Simulation summary

crystal & symmetry & case & theory & result & measured \\
\hline
B1 ZnO & - & - & r2SCAN+rVV10 & cell volume per atom 9.7 Å³/atom & ZnO (P63mc): volume 11.90 Å³/atom (293 K, diffraction) \\
Ga1 In2 Se3 & P-3m1 & - & PET-OMAD-S (machine-learned potential) & shear modulus (VRH average) 19.76 GPa; isotropic Young's modulus in the Voigt–Reuss–Hill (VRH) scheme 52.24 GPa; stiffness matrix element C11 78.03 GPa; stiffness matrix element C12 37.78 GPa; stiffness matrix element C13 36.82 GPa; stiffness matrix element C33 63.48 GPa & - \\
K2 Mo1 O4 & Fd-3m & - & DFT (PBE) & formation enthalpy -2.17 eV per atom & K2 Mo1 O4 (C2/m): formation enthalpy -1498 kJ/mol, or -2.218 eV/atom (298.15 K) \\
Bi1 Cl1 O2 Sr1 & Cmcm & at the lattice parameters of SrBiO2Br & DFT (PBEsol) & calculated bandgap 3.31 eV & unstrained Bi1 Cl1 O2 Sr1 (Cmcm): band gap 3.5 eV (powder) \\
ReTe2 & Pa-3 & - & rev-vdW-DF2 & formation enthalpy 0.25 eV per atom & - \\
Mo1 S6 W2 & - & 2D sheet, both in-plane lattice constants changed by -1% & DFT (PBE) & hole effective mass (harmonic mean over directions) 0.473 m_0; strain energy 3.309 meV atom⁻¹; average in-plane stress (tensile positive) -1.843 N/m & - \\
TiTaO4 & P-421m & -2.25% biaxial strain in the (001) plane, other dimensions held & DFT (LDA) & magnetic moment per atom 0.14 μB/atom & - \\
rutile SnO2 & - & under uniaxial strain of -3% in the [001] direction & MACE-MPA-0 (machine-learned potential) & strain energy 9.776 meV atom⁻¹; σ (uniaxial, tension positive) -8.412 GPa & - \\
VNbO4 & Cmmm & - & DFT (PBE) & cell volume per atom 11.2 Å³/atom & - \\
WC-type VN & P-6m2 & - & DFT (PBE) & unit cell dimension a 2.742 Å; c lattice constant 2.648 Å; density 6.254 g/cm3; avg. NN distance r_NN 2.064 Å; minimum pair distance r_min around V sites 2.064 Å & VN (B1 rock-salt, Fm-3m): density 6.04 g/cm³ (directly measured, not X-ray) \\
BaMnPBi & I4/mmm & - & DFT (r2SCAN) & magnetic moment per atom 0.00 μB/atom & - \\
Al10 Nb1 Ti1 & R-3 & - & DFT (r2SCAN) & density 3.562 g/cm3; avg. NN distance r_NN 2.736 Å; unit cell dimension a 4.991 Å; c lattice constant 26.62 Å; average Ti-site bond length (12 nearest neighbors) 2.819 Å & - \\